Calculations on RbErCdBr6 (P-31c) with r²SCAN+rVV10 yield a CBM effective mass of 0.83 mₑ.
Calculations on hexagonal PdPtSn (P6₃/mmc, #194) with r2SCAN yield a width of the energy range where the principal components of Re ε differ in sign of 0.00 eV and a mean imaginary part of the interband dielectric function from 800 to 2500 nm of 11.
Calculations on tetragonal CrMn₂GaN (P4/mmm, #123) with r2SCAN yield a minimum chromium–nitrogen bond distance d_min of 1.97 Å, a minimum manganese–nitrogen bond distance d_min of 1.98 Å and a minimum manganese–gallium bond distance d_min of 2.80 Å.
Calculations on orthorhombic RbLiLa₂O₄ (Cmcm, #63) with r²SCAN with spin–orbit coupling yield a spin-splitting energy ΔE (VB) of 0.00 meV, a k-linear spin-splitting coefficient of the valence band of 0.00 eV Å, a CB spin splitting of 0.00 meV and a CB spin-splitting coefficient α of 0.00 eV Å.
Calculations on InB4O7 (Pmn21) with r2SCAN yield a net magnetization of 0.00 μB/atom.
With r²SCAN+U, we obtain for Fe4OF7 (Cm) a hole effective mass along b of 15 mₑ.
Calculations on La5NbN6 (C2/m) with r2SCAN yield an ε′(633 nm) of 5.8 and an ε2 at 633 nm of 3.1.
Calculations on trigonal YAu₂ZnAl₂ (P3̄m1, #164) with r2SCAN yield a volume-normalised absorption cross-section of a small spherical particle in water over 400–700 nm of 17 μm²/μm³ and a volume-normalised absorption cross-section of a small spherical particle in water over 700–1350 nm of 4.7 μm²/μm³.
Calculations on Sc4NiC2Bi (P-6m2) with r2SCAN yield a Sc 3d PDOS at EF (states/eV/Sc atom) of 0.44, a Ni 3d PDOS at EF (states/eV/Ni atom) of 0.30, a C 2p PDOS at EF (states/eV/C atom) of 0.022, a Bi 6s PDOS at EF (states/eV/Bi atom) of 0.014 and a Bi 6p PDOS at EF (states/eV/Bi atom) of 0.25.
Calculations on cubic CeRu₄P₁₂ (Im3̄, #204) with r2SCAN yield a slope of Eg versus pressure of 7.3 meV/GPa, a calculated bandgap volume deformation potential αV of -1.27 eV, a logarithmic derivative of the magnetic moment with respect to volume of 1.87 and a bulk modulus of 174 GPa.
With r2SCAN, we obtain for tetragonal PtAg₅Au₄ (P4/mmm, #123) a mean imaginary part of the interband dielectric function from 800 to 2500 nm of 25.
With r2SCAN, we obtain for ZrTiCo (Imma) a minimum titanium–cobalt bond distance d_min of 2.53 Å and a minimum zirconium–cobalt bond distance d_min of 2.74 Å.
Calculations on monoclinic W₄B₃ (C2/m, #12) with r2SCAN yield a cell volume per atom of 11.5 Å^3/atom.
Calculations on trigonal CaMn₂Bi₂ (P3̄m1, #164) with r²SCAN+rVV10 yield a modulus of rigidity of 23.6 GPa, an E of 60.0 GPa, a Poisson's coefficient ν of 0.27, a theoretical density of 6.82 g/cm³, a bulk modulus of 43.6 GPa and a universal anisotropy index (5G_V/GR + KV/KR − 6) of 0.46. When it is measured, the bulk modulus is 38.6 GPa (trigonal La2O3-type, single crystal, 296 K, single-crystal XRD compression curve).
With r2SCAN, we obtain for orthorhombic Ca₃Y₃Si₄ (Amm2, #38) a free-carrier plasma energy without interband screening of 1.76 eV, a lowest bare plasma energy over all polarisations of 1.52 eV, an energy of the lowest plasmon mode of 13.48 eV, a fraction of incident sunlight absorbed by an opaque specimen of 55 %, a luminous transmittance of a 10 nm thick film of 30 % and a width of the energy range where the principal components of Re ε differ in sign of 0.00 eV.
Calculations on cubic NbW₃ (Fm3̄m, #225) with r2SCAN yield a bandgap calculated with spin–orbit coupling (SOC) of 0.00 eV.